DFT results

Formula; Space group; System; Theory; Remark; Result; measured
BiSb₃Se₃Te₃; -; two-dimensional crystal, uniaxially strained in-plane by +3%, normal to a shortest lattice vector, remaining dimensions unchanged; PBE+D3(BJ); doubtful; electron affinity (EA) 4.98 eV; -
CoFeLa₂Si₂; P4̄m2, no. 115; -2.25% isotropic strain within the (001) plane; PET-OMat-S (machine-learned potential); -; volume 20.7 Å3/atom; -
HfSnSe4; P-3m1; on the lattice of SnGeSe4; DFT (PBE); doubtful: the gap is so narrow that the bands may be crossed or inverted; calculated min. direct gap 0.941 eV; -
rock-salt CdO; -; lattice parameters set to CaO values; DFT (PBE); doubtful; mean density of states in a window of roughly ±0.2 eV centred on EF 0.050 states/eV per atom; -
cubic perovskite BaO₃Zr; -; +0.5% strain applied along the [111] axis; HSE06@PBE; -; calculated min. direct gap 5.220 eV; unstrained BaO3Zr (cubic perovskite, Pm-3m): smallest direct gap = 4.86 eV (UV-visible transmittance)
BiInSb₄Te₉; -; two-dimensional crystal, -1.6% in-plane biaxial strain; HSE06@PBE; -; calculated min. direct gap 1.059 eV; -
ordered Ge₀.₂₅Si₀.₇₅O₂; Immm, no. 71; strained +6.75% in shear between [010] and [100]; DFT (r2SCAN); without LO-TO splitting; highest phonon wavenumber at q = 0 (without LO–TO splitting) 945 cm^-1; -
Br₈SbV; P2, no. 3; -1.5% isotropic strain within the (010) plane; DFT-LDA; -; calculated energy gap 0.21 eV; -